Simulation summary

compound; space group; system; theory; remark; result; experiment
Cd3Zn3S5Se; P3m1, No. 156; -; AK13; -; "⟨ε∞⟩ 4.839; direction-averaged n(0) 2.200"; -
PtSnTe3S; P3m1, No. 156; -; LDA; doubtful: it includes the strain energy of another functional's geometry; formation energy per atom -0.3 eV/atom; -
TaRuIrCo; Pmmm, No. 47; -; HSE06; doubtful: it includes the strain energy of another functional's geometry; formation energy per atom -0.3 eV/atom; -
AgAuAl2O4; P-6m2, No. 187; -; PET-OMat-S (machine-learned potential); -; mean atomic volume 11 Å3/atom; -
Ir2InCd; P4/mmm; -; WC; -; calculated energy band gap 0.0 eV; -
LaNiGa3; I-4m2, No. 119; -; PBEsol; -; formation energy per atom -0.6 eV/atom; -
Ba2Ca2AgAu3Bi4; Cm, No. 8; -; PBEsol; -; "density of states N(E) averaged over approximately EF ± 0.4 eV 0.159 states/eV per atom; ΔH_mix relative to BaCaAu2Bi2 (P-3m1) and BaCaAg2Bi2 (P-3m1) -1.322 meV per atom"; -
tetradymite-type Sb2SeTe2; -; -; r2SCAN+D3(BJ); -; "unit cell dimension a 4.196 Å; unit-cell parameter c 30.38 Å; crystal density 6.214 g cm⁻³; average nearest-neighbor distance 2.982 Å; shortest Sb–neighbor distance in the first coordination shell 2.976 Å; longest Sb bond length in the first coordination shell 3.007 Å"; a = 4.188, c = 29.937 Å (302 K, diffraction)
LaNb2Ru3; P4/mmm, No. 123; -; HSE06; -; "density of states N(E) averaged over approximately EF ± 0.2 eV 0.512 states/eV per atom; Hill-averaged shear modulus GH 78.01 GPa; E_Hill 203.7 GPa; second-order elastic constant C11 337.5 GPa; second-order elastic constant C12 102.3 GPa; second-order elastic constant C13 92.46 GPa"; -
CaPdAuZn; R3m, No. 160; same cell size and shape as CaPdCuZn; HSE06; -; "density of states N(E) averaged over approximately EF ± 0.2 eV 0.306 states/eV per atom; mean magnitude of the group velocity on the Fermi surface 9.278 10⁵ m/s"; -
Si6CSn2Ge3; C2; -0.8% biaxial strain in the (001) plane; PBEsol; without LO-TO splitting; highest phonon wavenumber at q = 0 (without LO–TO splitting) 680 1/cm; -
SrAlGaGe2; I-4m2, No. 119; -; PET-MAD-S 1.6 (machine-learned potential); doubtful: it relaxed to a cell whose proportions differ from the given one's by over 8%; mean atomic volume 22 Å3/atom; -
chalcopyrite BeSnP2; -; -; r2SCAN+rVV10; -; mean atomic volume 20 Å3/atom; -
AgBi2PO6; P2/m, No. 10; -; PBEsol; -; mean atomic volume 14 Å3/atom; -
YTi2Rh3; P4/mmm, No. 123; -; HSE06; -; lowest zone-center optical phonon frequency (negative if imaginary) 72.86 1/cm; -
BeZnPb2SbPAs2; P1, No. 1; -; r2SCAN+SOC; -; formation energy per atom 0.0 eV/atom; -